{"compound": "NaLaTi2O6 (sodium lanthanum titanate)", "space_group": "P4/mmm", "method": "optB88-vdW", "volume [Å³ per atom]": 12}
{"compound": "cubic MgTi2O4", "system": "biaxially strained by -1% in the (001) plane", "method": "MACE-MPA-0 (machine-learned potential)", "volume [Å³ per atom]": 11}
{"compound": "Al2B2N3Sb", "space_group": "P3m1", "method": "PET-OMat-S (machine-learned potential)", "volume [Å³ per atom]": 11}
{"compound": "RhCo2Ni", "space_group": "Pmm2", "system": "-2.4% strain applied along the [010] axis", "method": "DFT (PBE)", "volume [Å³ per atom]": 12}
{"compound": "SiO2 (silicon dioxide)", "space_group": "Ima2", "method": "revPBE+D3(BJ)", "volume [Å³ per atom]": 17, "lab value": "SiO2 (P3221): volume = 12.56 Å³/atom (diffraction)"}
{"compound": "alpha-tin monoselenide", "method": "DFT-LDA", "volume [Å³ per atom]": 26, "lab value": "SnSe (Fm-3m): volume = 27.27 Å³/atom (diffraction)"}
{"compound": "NaAlSi2O6 jadeite", "method": "MACE-MPA-0 (machine-learned potential)", "volume [Å³ per atom]": 10, "lab value": "volume = 10.03 Å³/atom (diffraction)"}
{"compound": "Ba2LaRuO6", "space_group": "R-3", "system": "at 5 GPa", "method": "DFT (PBE)", "volume [Å³ per atom]": 15, "lab value": "Ba2LaRuO6 (P-1) at ambient pressure: volume = 15.59 Å³/atom (diffraction)"}
{"compound": "NbS2 (niobium disulphide)", "space_group": "P-3m1", "method": "GFN1-xTB (tight binding)", "volume [Å³ per atom]": 15}
{"compound": "InGa2N3", "space_group": "Cm", "system": "-1% biaxial strain in the (100) plane", "method": "GFN1-xTB (tight binding)", "volume [Å³ per atom]": 14}
{"compound": "Si (silicon)", "space_group": "C2/m", "method": "DFT (PBE)", "volume [Å³ per atom]": 21, "lab value": "Si (Fd-3m): volume = 20.02 Å³/atom (diffraction)"}
{"compound": "Mn3CuAu2Sn2", "space_group": "Amm2", "method": "DFT (PBE)", "volume [Å³ per atom]": 17}
{"compound": "L21 AuAgZn2", "system": "biaxially strained by +1.6% in the (001) plane", "method": "BLYP", "volume [Å³ per atom]": 17, "lab value": "unstrained AuAgZn2 (Fm-3m): volume = 15.60 Å³/atom (diffraction)"}
{"compound": "Sn3SiGe4", "space_group": "R3", "system": "biaxially strained by +2% in the (0001) plane", "method": "DFT (PBE)", "volume [Å³ per atom]": 26}
{"compound": "Sr2PdO3", "space_group": "Immm", "method": "WC", "volume [Å³ per atom]": 15, "lab value": "volume = 15.10 Å³/atom (diffraction)"}
{"compound": "Ga5AlN6", "space_group": "P3m1", "system": "+2.4% biaxial strain in the (0001) plane", "method": "GFN1-xTB (tight binding)", "volume [Å³ per atom]": 13}